rhombohedral CuTi8N4S8 (space group R-3m, rhombohedral) | r2SCAN | calculated electronic band gap: 0.00 eV
tetragonal LiAlTe2 (space group I-42d, tetragonal) | evGW0 | calculated electronic band gap: 3.87 eV
TlScO3 (space group R-3) | HSE06 | calculated electronic band gap: 3.15 eV
monoclinic CaZnWO5 (space group C2/c, monoclinic) | r2SCAN | calculated electronic band gap: 3.55 eV
rhombohedral TlAlF6 (space group R-3, rhombohedral) | HSE06 | calculated electronic band gap: 5.38 eV
BaInI2F (space group P4/nmm) | HSE06 with spin-orbit coupling | calculated electronic band gap: 2.69 eV
AcAlF6 (space group R-3) | HSE06 | calculated electronic band gap: 10.02 eV
trigonal AlSi3C3N (space group P3m1, trigonal) | HSE06 | calculated electronic band gap: 3.15 eV
trigonal Al8SbP7 (space group P3m1, trigonal) | HSE06 | calculated electronic band gap: 1.96 eV
trigonal HfSnN2 (space group P-3m1, trigonal), spin polarisation off | HSE06 | calculated electronic band gap: 1.16 eV
triclinic RbTi2O4 (space group P-1, triclinic) | r2SCAN | calculated electronic band gap: 0.32 eV
monoclinic Zn4Fe2Al3Ta3N12 (space group Pc, monoclinic) | HSE06 | calculated electronic band gap: 2.38 eV
tetragonal Ag2CuPS4 (space group I-42m, tetragonal) | HSE06 | calculated electronic band gap: 1.42 eV
monoclinic Sr2BiScO6 (space group P21/c, monoclinic) | r²SCANh | calculated electronic band gap: 3.64 eV
monoclinic SiO2 (space group C2/m, monoclinic) | DD-r²SCANH | calculated electronic band gap: 10.20 eV [measured: SiO2 (phase not stated): band gap 9.0 eV (300 K)]
monoclinic BiHgO2Cl (space group C2/m, monoclinic) | HSE06 | calculated electronic band gap: 3.11 eV
orthorhombic Ta3Co3GaSiAs (space group C222, orthorhombic) | r2SCAN | calculated electronic band gap: 1.18 eV
orthorhombic Rb2Ag2TeS (space group Pmma, orthorhombic) | HSE06+D3 | calculated electronic band gap: 1.66 eV
Y3TaO7 (space group C2221) | r²SCANh | calculated electronic band gap: 4.98 eV
Ni2GaGe3 (space group Pn-3m) | r2SCAN | calculated electronic band gap: 0.00 eV
ZnBe4PoTe4 (space group R3m) | r2SCAN | calculated electronic band gap: 1.96 eV
triclinic Sr16Ge3As2Te7 (space group P1, triclinic) | HSE06 | calculated electronic band gap: 1.36 eV
rhombohedral In7Te10 (space group R32, rhombohedral) | HSE06 | calculated electronic band gap: 1.72 eV
orthorhombic Ba2Sr2GeTe2 (space group Fdd2, orthorhombic) | HSE06 | calculated electronic band gap: 1.28 eV
orthorhombic LiInS2 | HSE06 with spin-orbit coupling | calculated electronic band gap: 3.33 eV [measured: band gap 3.57 eV (orthorhombic wurtzite-type (beta-NaFeO2 type), single crystal, 300 K, optical absorption edge)]
cubic NaLi15O8 (space group F-43m, cubic) | evGW0 | calculated electronic band gap: 8.48 eV
Tl12Ru12O41 (space group Imm2) | r2SCAN | calculated electronic band gap: 0.00 eV
rhombohedral Na2Th8(CN2)5N8 (space group R-3m, rhombohedral) | HSE06 | calculated electronic band gap: 2.86 eV
monoclinic AlIrCl6 (space group C2, monoclinic) | HSE06 | calculated electronic band gap: 3.75 eV
tetragonal Th2Ru2In (space group P4/mbm, tetragonal) | PBEsol | calculated electronic band gap: 0.00 eV
HfNbSi2SbS (space group P4/nmm) | r2SCAN | calculated electronic band gap: 0.00 eV
tetragonal Hg3ZnTe4 (space group I-42m, tetragonal) | HSE06 | calculated electronic band gap: 0.47 eV